Computed values

* alpha-Fe, +2.25% axial strain along [110] at fixed cross-section: GGA-PBEsol density of states at the Fermi level 0.979 states/eV per atom, average band velocity magnitude at EF 4.040 10⁵ m/s, near-EF spin polarization 50.29 %, maximum atom-resolved spin moment 2.199 μ_B, σ (uniaxial, tension positive) 7.504 GPa [experimental value: unstrained Fe (Im-3m): ordered moment 2.2 μB (for Fe, neutron scattering)]